First-principles data

Crystal & Space group & Case & experiment & Theory & Remark & Result \\
\hline
Al2HfSi & #63 & - & - & AM05 & - & mean atomic volume 16.2 Å^3/atom \\
LaBiRuAlO6 & R3 & at 3 GPa & - & PBEsol+SOC & - & average DOS within approximately ±0.2 eV of the Fermi level 0.444 states/eV per atom; maximum spin magnetic moment on a single atom 0.677 μB; largest single-atom μ_orb (magnitude) 0.072 μB \\
IrRu3Sc2 & #166 & - & - & r²SCAN & - & average DOS within approximately ±0.2 eV of the Fermi level 0.829 states/eV per atom; G_Hill 63.00 GPa; E_VRH 172.0 GPa; second-order elastic constant C11 304.0 GPa; second-order elastic constant C12 179.6 GPa; second-order elastic constant C13 159.7 GPa \\
Mo2TaZrGe2 & #99 & - & - & r²SCAN-L & - & mean atomic volume 17.0 Å^3/atom \\
In4Ag2Sc & #123 & - & - & optB88-vdW & - & mean atomic volume 22.6 Å^3/atom \\
YZn2Ga2 & I4/mmm & - & - & HSE & - & frequency of the lowest Γ-point optical mode (negative values denote imaginary frequencies) 78.73 cm⁻¹ \\
Ca3SrK2Rb2Sb4 & #42 & - & - & r²SCAN & - & mass density 3.151 g/cm^3; average nearest-neighbor distance 3.319 Å; length of lattice vector a 10.88 Å; lattice constant b 10.89 Å; c lattice constant 16.79 Å; average bond length from Ca to its 4 closest atoms 3.179 Å \\
Y2AsTe & #160 & same cell size and shape as Sc2AsTe & - & r²SCAN & - & basal-plane ρλ 15.74 10⁻¹⁶ Ω m²; ρλ product along [001] 76.60 10⁻¹⁶ Ω m² \\
TiSe2 & I41/amd & - & TiSe2 (P-3m1): volume = 21.80 Å³/atom (diffraction) & SOGGA & - & mean atomic volume 20.8 Å^3/atom \\
Mo2AgScO8 & #119 & at 7.5 gigapascals & - & r²SCAN & doubtful & average ε∞ 4.780; isotropically averaged refractive index n(λ → ∞) 2.186 \\
calcium gallate (CaGa2O4) & #227 & - & - & r²SCAN & - & electron effective mass 0.32 m_e \\
CuTaTi2 & #123 & - & - & HSE & doubtful: it includes the strain energy of another functional's geometry & formation energy 0.07 eV per atom \\